Calculated properties

Formula; Space group; System; Functional; Remark; Result; observed
In3ScB3; R3m; +3% biaxial strain in the (0001) plane; PET-OMat-S (machine-learned potential); -; "energy relative to the unstrained cell 16.79 meV/atom; mean in-plane stress, positive in tension 3.475 GPa"; -
spinel CdCr2S4; Fd-3m; -; HSEsol; -; largest spin moment on one atom 2.821 μB; ordered moment = 3 μB (normal cubic spinel, single crystal, for Cr, 2 K, SQUID magnetometry)
Ag2Se (silver(I) selenide); Fm-3m; +1.2% biaxial strain in the (001) plane; PBE; without LO-TO splitting; highest zone-center phonon 74 cm-1; -
SbB2N3; Cmcm; on the lattice of AlB2N3; rev-vdW-DF2; -; density of states within about 0.4 eV of the Fermi level 0.160 states/eV per atom; -
InAg3; Pm-3m; on the lattice of Mg3In; PBE; -; lowest optical phonon at the zone centre (negative if imaginary) 36.47 cm⁻¹; -
Mg2HgS2Se; P3m1; on the lattice of Cd2HgS2Se; LDA; -; theoretical band gap 0.55 eV; -
SnCoSb2; R3m; -; LDA; -; "density of states within about 0.2 eV of the Fermi level 0.847 states/eV per atom; mean Fermi velocity 4.021 10⁵ m/s"; -
GeSi7; Amm2; -; PBEsol; -; "lattice constant a 3.863 Å; lattice constant b 7.724 Å; lattice constant c 10.91 Å; density 2.746 g/cm³; mean distance to the nearest neighbour 2.357 Å; shortest distance from Si to its first shell of neighbours 2.348 Å"; -
Ti3GeO8; Cmmm; +1.2% biaxial strain in the (010) plane; PBE; -; "hole mass (harmonic mean over directions) 2.111 m_e; energy relative to the unstrained cell 5.013 meV/atom; mean in-plane stress, positive in tension 6.382 GPa"; -
Zn2GeSiN4; Pc; +2.25% biaxial strain in the (001) plane, other dimensions held; PBE+D3; -; theoretical band gap 2.37 eV; -
Bi2Zn3S2Cl8; C2/m; -; LDA; -; "hole mass (harmonic mean over directions) 1.331 m_e; shear modulus (Hill average) 18.07 GPa; Young's modulus (Hill average) 48.62 GPa; Poisson's ratio (Hill average) 0.346"; -
Cr3Te2Se; P-6m2; -; PBEsol; -; magnetic moment 1.96 μB/atom; -